Ba2PrRuO6 (P4/mmm), P4/mmm order with 67% unlike pairs
functional: DFT-PBEsol
total magnetic moment per atom: 0.3 μB/atom

TiSnS4 (P-4m2)
functional: DFT-r2SCAN
a-axis length: 7.158 Å
unit-cell edge length c: 10.22 Å
theoretical density: 3.739 g cm⁻³
mean nearest-neighbour distance: 2.458 Å

CuMn₅ (Cmmm)
functional: DFT-r2SCAN
theoretical density: 6.665 g cm⁻³
mean nearest-neighbour distance: 2.654 Å
a-axis length: 3.921 Å
lattice constant b: 11.03 Å
unit-cell edge length c: 3.896 Å
average nearest-neighbor distance at the 12-coordinate Cu site: 2.697 Å

F₂HK (R3̄m)
functional: DFT-r2SCAN
conduction-band effective mass: 0.65 m0

1T-platinum ditelluride, biaxially strained by +2% in the (0001) plane
functional: revTPSS
DOS within ~0.2 eV of E_F: 0.418 states/eV per atom
mean Fermi speed: 5.282 10⁵ m/s
strain energy per atom: 9.170 meV/atom
mean in-plane normal stress in the tension-positive convention: 2.944 GPa

zinc telluride (Pnma), under 0.5 GPa
functional: DFT-PBEsol
conduction-band effective mass: 0.21 m0
expt.: ZnTe (F-43m) at ambient pressure: electron mass 0.124 m_e (conduction band edge)

As₂CdK₄ (R3̄m)
functional: BLYP+D3(BJ)
B_0: 19 GPa

Ga₂InLu₂N₅ (I4mm)
functional: SOGGA11
harmonic mean of the directional hole effective masses: 0.388 m0
median optical excitation energy: 5.408 eV

Co₂MnPd₉ (P4/mmm)
functional: HSE03
total magnetic moment per atom: 1.0 μB/atom

Al₂B₅N₄P₃ (Imm2)
functional: PET-OMAD-S (machine-learned potential)
B_0: 194 GPa

neodymium copper oxide (I4/mmm)
functional: DFT-PBEsol
volume: 13 Å^3/atom
expt.: volume 13.53 Å³/atom (diffraction)

BrCINPPb₂ (Pm)
functional: DFT-r2SCAN
conduction-band effective mass: 0.70 m0